formula  symmetry  system  functional  remark  result  measured
Ge2Pt  #58  (100) surface, 14.4 Å thick film  PBEsol  -  average DOS within approximately ±0.2 eV of the Fermi level 0.455 states/eV per atom  -
HfZrS3Te  P3m1  Ta substituting for Hf, 1 in 4  PBE+D3(BJ)  doubtful  average DOS within approximately ±0.4 eV of the Fermi level 0.319 states/eV per atom  -
Mo4V  #69  (010) surface, 8.9 Å thick film  PBE  -  mean distance to the closest neighbouring atom 2.632 angstrom; film thickness (nucleus to nucleus) 6.574 angstrom; shortest interatomic contact 2.621 angstrom  -
Cs2Hg2SSe5Y2  #38  -  PBEsol  -  formation energy from the elements -1.27 eV/atom  -
Bi2Te3  #166  two-dimensional (2D) nanosheet, thickness 1 layer  GLLB-SC  -  calculated band gap 1.88 eV  Bi2Te3 (R-3m): band gap 0.1 eV (film, 2 layers, Scanning tunnelling spectroscopy)
C5Ge3Pb4Si4  #6  -  optB86b-vdW  doubtful: it includes the strain energy of another functional's geometry  formation energy from the elements 0.73 eV/atom  -
CSi3  #44  phosphorus at the silicon position (site 3 of 3), 1 in every 24 substituted  r2SCAN  -  substitution energy 1.02 eV  -
rock-salt SnTe  Fm-3m  neutral Sn-on-Te antisite, 32-atom cell  PBEsol  doubtful  net spin magnetic moment per cell 0.483 μB; maximum atom-resolved spin moment 0.067 μB  -
CMoNNb  #186  -  PBE  -  a 2.927 angstrom; c lattice constant 11.54 angstrom  -
KNaLa2Sn4O12  Pmm2  -  PW91  doubtful  hole eff. mass (directional harmonic avg.) 1.918 m_0  -
Ge2Pd6Si  #143  -  PBE  -  density 9.858 g/cm^3; mean distance to the closest neighbouring atom 2.503 angstrom; a 6.684 angstrom; c lattice constant 3.535 angstrom; mean separation ⟨d⟩ between silicon and its 9 closest neighbors 2.549 angstrom; mean separation ⟨d⟩ between germanium and its 9 closest neighbors 2.639 angstrom  -
AlBGaInSb4  #8  (010) surface, 4.3 Å thick film  PBE  -  VBM depth below vacuum 5.05 eV  -
Ge2Si2TaW  -  (100) thin film, around 8 Å in thickness, indices relative to the ordered structure's axes, outermost Ge exchanged for Pt  PBE  -  work function φ 4.78 eV  -
Al5As4P  #82  neutral aluminum vacancy (next to 4 As), supercell size: 30 atoms, reference: pure elements  PBEsol  -  defect formation enthalpy ΔHf 4.22 eV  -
MoO6W  #85  -  HSE06  -  calculated largest energy gap near the Fermi level 1.472 eV; calculated occupied-unoccupied gap 1.472 eV  -
MoSeTe3W  #156  phosphorus at the selenium position, 1 in every 4 substituted  rev-vdW-DF2  doubtful  substitution energy 0.96 eV  -
AlInO3  #161  neutral aluminum vacancy, 40 atoms/cell  LDA  -  calculated largest energy gap near the Fermi level 2.605 eV; calculated occupied-unoccupied gap 0.000 eV  -
GaAlPSb  R3m  neutral Ga-on-Al antisite, 28-atom cell  r2SCAN  -  average DOS within approximately ±0.4 eV of the Fermi level 0.032 states/eV per atom  -
O3Y2  #167  -  HSE06@PBE  -  calculated Eg^dir 6.299 eV  O3Y2 (Ia-3): band gap 5.6 eV (approximate)
Al2CTe  #160  -  PBEsol  -  a 3.625 angstrom; c lattice constant 19.98 angstrom; density 4.239 g/cm^3; mean distance to the closest neighbouring atom 2.144 angstrom; shortest interatomic contact 1.937 angstrom  -
HfZrS2Se2  P2/m  -  PBE+D3(BJ)  -  a 5.938 angstrom; b-axis length 3.676 angstrom; c lattice constant 6.346 angstrom; density 5.897 g/cm^3; mean distance to the closest neighbouring atom 2.583 angstrom; interaxial angle β in the conventional cell 91.32 degrees  -
LaO3Y  #11  (010) surface, 3.8 Å thick film  PBE  -  VBM depth below vacuum 4.65 eV  -
STe3W2  #8  two-dimensional (2D) nanosheet, 2-layer slab  rev-vdW-DF2  -  calculated Eg^dir 1.047 eV  -
NaS2Y  #166  neutral yttrium vacancy, supercell size: 28 atoms, reference: pure elements  PET-OMat-S (machine-learned potential)  -  defect formation enthalpy ΔHf 9.51 eV  -